{"compound": "ordered TiGe0.25Si0.75", "space_group": "P2_1/m", "system": "dilute Zr dopant", "method": "r2SCAN", "dissolution energy of zirconium [eV]": -1.46, "solution enthalpy ΔH_sol of Zr at the solid solubility limit [eV]": 0.56, "change in crystal volume on incorporating a single zirconium impurity [Å3]": 6.4}
{"compound": "A15 Zr3Sn", "method": "r2SCAN", "V/N [Å3/atom]": 22.4, "lab value": "volume = 22.31 Å³/atom (diffraction)"}